Calculated properties

When NiPZr₄ in #97 is calculated with DFT-r2SCAN, the mean atomic volume is 18.4 A^3/atom.
We ran r²SCAN, against HSE06's band edges on a nickel-for-hafnium substitution (NiHf) in C₂HfN₄ in #60 and found that its EC − ED is 3.54 eV, its acceptor charge transition level referenced to the VBM is 0.89 eV, its min(ET − EV, EC − ET) for the deepest defect level is 1.25 eV, its defect emission peak energy is 1.75 eV and its classical barrier for nonradiative carrier capture is 0.90 eV.
When a NPtTi₂(0 0 1) slab in #63 is calculated with DFT-r2SCAN, the surface energy γ is 1.80 J m-2.
When Ag₃₂PdSc₃₁ in #229 is calculated with DFT-PBEsol, the E_form is -0.31 eV/atom.
We ran DFT-r2SCAN on Be₁₅Ge₁₆P₃₂Tl in #81 and found that its ρ is 3.63 g/cm^3, its E_compound − E_competing phases is 29 meV/atom, its cohesive energy per atom is 3.88 eV/atom and its total density of states (TDOS) at EF is 0.09 per eV per atom.
When AgHf₅Sn₃ in #193 is calculated with DFT-r2SCAN, the ρ is 11.96 g/cm^3, the E_compound − E_competing phases is 25 meV/atom, the cohesive energy per atom is 5.33 eV/atom and the total density of states (TDOS) at EF is 0.63 per eV per atom.
We ran DFT-HSE06 on HfNaNbO₆Sr in #216 and found that its calculated energy gap is 4.04 eV.
We ran HSE06, as a correction to r²SCAN+rVV10 on an ε-In₂S₃(0001) slab (atoms: as cut, against: CdTe) and found that its ionization energy (HSE06) is 5.08 eV and its electron affinity (EA) from the HSE06 hybrid functional is 3.60 eV.
We ran DFT-r2SCAN on an Ag₃Li₃Sn₂(011̄2) slab in #160 and found that its surface energy γ is 0.71 J m-2.
We ran DFT-r2SCAN on Pb2MgUO6 in P21/c and found that its bulk modulus B is 85 GPa.
When wolframite-type GaO₄Ta is calculated with DFT-HSE06, the calculated energy gap is 5.20 eV. When it is measured, the band gap is 4.61 eV (powder, diffuse reflectance).
We ran a calculation of effective masses (r²SCAN on HSE06's structure, without spin-orbit coupling) on Ba₃O₄Sr in #221 and found that its magnitude of the exchange splitting of the conduction band edge is 0.00 eV, its interband spacing to the next-higher band at the electron band edge is 0.00 eV, its smallest separation ΔE_min to the next band for near-edge hole states is 0.00 eV, its hole effective mass in the lightest direction is 1.04 m0, its maximum eigenvalue of the hole effective-mass tensor is 1.04 m0 and its depth of the highest opposite-spin valence state below the valence band maximum is 0.00 eV.
We ran DFT-r2SCAN on BaCa2Si3O9 in P-1 and found that its elongation of the crystal's equilibrium form is 1.125, its flatness of the equilibrium crystal shape is 1.77, its Wulff area ratio A_{hkl}/A_total for the dominant form is 43 %, its Wulff-shape surface energy Σγ_hkl A_hkl/ΣA_hkl is 0.62 J m-2, its 5 nm particle formation energy is -3.197 eV/atom and its Wadell sphericity of the Wulff polyhedron is 0.82.
When Ba2PtSn6 in P-3m1 is calculated with DFT-r2SCAN, the E_form is -0.58 eV/atom.
When Fe₂Pt in #139 is calculated with DFT-r2SCAN, the elastic shear modulus is 34 GPa and the Young's modulus is 95 GPa.
When hexagonal GeSb₂Te₄ in #166 is calculated with DFT-HSE06, the calculated minimum vertical gap between the valence and conduction bands is 0.66 eV.
When Ag₁₆Cu₈O₃₂P₇Ru in #1 is calculated with DFT-r2SCAN, the E_form is -1.14 eV/atom.
When Mg₂Pt₉W in #123 is calculated with DFT-r2SCAN, the elastic shear modulus is 100 GPa and the Young's modulus is 263 GPa.
We ran DFT-r2SCAN on BaMgNi₂ in #51 and found that its bulk modulus B is 38 GPa.
When N₄Nb₂Sm in #62 is calculated with DFT-r2SCAN, the elastic shear modulus is 123 GPa and the Young's modulus is 312 GPa.
We ran DFT-HSE06 on O₄PbSr₂ in #55 and found that its calculated minimum vertical gap between the valence and conduction bands is 2.83 eV and its calculated Eg (with SOC) is 2.64 eV. Experimentally, O4PbSr2 (Pbam) has a band gap of 1.75 eV (orthorhombic Pbam, powder, 300 K, UV-Vis diffuse reflectance) and an optical gap of 1.75 eV (roughly, at room temperature, by diffuse reflectance, on a powder).
When the (201) surface of CaB4 in P4/mbm is calculated with DFT-r2SCAN, the work function Φ is 3.09 eV.
We ran r²SCAN+rVV10 on Cu2HgGeSe3S in Cm and found that its elongation of the crystal's equilibrium form is 1.01, its flatness of the equilibrium crystal shape is 1.162, its Wulff area ratio A_{hkl}/A_total for the dominant form is 24 %, its Wulff-shape surface energy Σγ_hkl A_hkl/ΣA_hkl is 0.54 J m-2, its 5 nm particle formation energy is -0.213 eV/atom and its Wadell sphericity of the Wulff polyhedron is 0.94.
We ran DFT-r2SCAN on CdP₂Si in #122 and found that its bulk modulus B is 84 GPa. When it is measured, the bulk modulus is 97 GPa (chalcopyrite).